Q: What does DFT-PBE give for the (111) facet of Cu3Co [Pm-3m] (6.1 Å film)?
A: The magnetization M is 0.3 μB per atom.

Q: What does DFT-PBE give for VWCN [R3m]?
A: The formation enthalpy is -0.3 eV atom⁻¹.

Task: estimate the DFT-r2SCAN result for the (001) facet of CoLiAs [P4/nmm] (6.1 Å film).
Answer: electron work function 3.0 eV

Q: What does DFT-PBEsol give for the (001) surface of ZrTiO4 [I41/a] (5.2 Å film)?
A: The mean nearest-neighbour distance is 1.879 angstrom, the slab thickness between the outermost nuclei is 4.367 angstrom and the minimum distance between any two atoms is 1.844 angstrom.

Q: What does PBE+D3(BJ) give for neutral antisite Se on the S sublattice in Ga2SeS [P-6m2] (72-atom cell)?
A: The calculated width of the largest electronic gap close to E_F is 1.005 eV and the calculated HOMO-LUMO gap is 1.005 eV.

Q: What does DFT (LDA) give for the (100) surface of LiMnPO4 [I-4] (9.7 Å film)?
A: The calculated energy gap is 1.3 eV.

Q: What does SevenNet-0 (machine-learned potential) give for a neutral Al vacancy (site 3 of 8) in InGaAl8As10 [P1] (40-atom cell, from the pure elements)?
A: The formation energy E_f is 2.4 eV.

Task: estimate the DFT-PBE result for WMoN2 [P3m1].
Answer: DOS near E_F (about ±0.4 eV) 0.700 states/eV per atom

Task: estimate the PET-OMAD-S (machine-learned potential) result for Pb3Sn [P3m1].
Answer: elastic tensor component C44 8.97 GPa and highest phonon frequency at q = 0 for the cell used in the calculation 138.3 cm^-1

Task: estimate the DFT-HSE06 result for Cu replacing Zn in wolframite-type WZnO4 (1 in 4) (remark: doubtful).
Answer: calculated width of the largest electronic gap close to E_F 2.952 eV

Measurements on GaP (F-43m) find a volume of 20.24 Å³/atom (diffraction).
Q: What does GFN1-xTB (tight binding) give for zinc-blende GaP [F-43m]?
A: The cell volume per atom is 23 Å^3/atom.

Q: What does DFT-HSE06 give for the (100) facet of CdMg4S5 [I-4m2] (8.1 Å film)?
A: The VBM depth below vacuum is 6.8 eV.